{"compound": "Na5LaW4O16", "space_group": "I41/a, tetragonal", "system": "point defect Mg_Na (6-fold site), 1 in every 10 substituted", "method": "HSEsol", "calculated widest band gap in the vicinity of the Fermi level [eV]": 4.040, "calculated occupied-unoccupied gap [eV]": 1.638, "net magnetic moment of the simulation cell (spin only) [Bohr magnetons]": 1, "largest atomic spin magnetic moment [Bohr magnetons]": 0.405}
{"compound": "ScBi2SbSe6", "system": "As substituting for Se (site 2 of 6) in a sheet, 1 in 24", "method": "HSE06 hybrid DFT", "calculated widest band gap in the vicinity of the Fermi level [eV]": 1.192, "calculated occupied-unoccupied gap [eV]": 0.000}
{"compound": "beta-lithium orthotantalate", "space_group": "C2/c, monoclinic", "system": "point defect Pd_Li (site 1 of 3), 1 in every 12 substituted", "method": "HSE06 hybrid DFT", "calculated widest band gap in the vicinity of the Fermi level [eV]": 2.838, "calculated occupied-unoccupied gap [eV]": 2.838, "net magnetic moment of the simulation cell (spin only) [Bohr magnetons]": 1, "largest atomic spin magnetic moment [Bohr magnetons]": 0.765, "measured": "undoped Li3TaO4 (C2/c): smallest direct gap = 4.85 eV (diffuse reflectance)"}
{"compound": "ZnTe (zinc telluride)", "system": "point defect As_Zn, 1 in every 27 substituted", "method": "BEEF-vdW", "remark": "doubtful: the moment doesn't fit the electron count, so bands are partly filled on this k-mesh", "calculated widest band gap in the vicinity of the Fermi level [eV]": 1.030, "calculated occupied-unoccupied gap [eV]": 0.000, "measured": "undoped ZnTe (F-43m): band gap = 2.26 eV"}
{"compound": "Sn4GeSe5", "space_group": "I4, tetragonal", "system": "point defect Pb_Ge, 1 in every 4 substituted", "method": "r2SCAN meta-GGA", "calculated widest band gap in the vicinity of the Fermi level [eV]": 0.486, "calculated occupied-unoccupied gap [eV]": 0.486}
{"compound": "Na2CdMnCl6", "space_group": "R3", "system": "neutral Na vacancy (site 1 of 2), 30-atom cell", "method": "DFT (PBEsol)", "calculated widest band gap in the vicinity of the Fermi level [eV]": 1.161, "calculated occupied-unoccupied gap [eV]": 0.000}
{"compound": "S4O15I2", "space_group": "P1", "method": "rVV10", "calculated widest band gap in the vicinity of the Fermi level [eV]": 2.053, "calculated occupied-unoccupied gap [eV]": 2.053}
{"compound": "CaAl2O4", "space_group": "P21/m", "system": "Ge substituting for O (site 2 of 4), 1 in 32", "method": "HSE06 hybrid DFT", "calculated widest band gap in the vicinity of the Fermi level [eV]": 2.537, "calculated occupied-unoccupied gap [eV]": 2.537}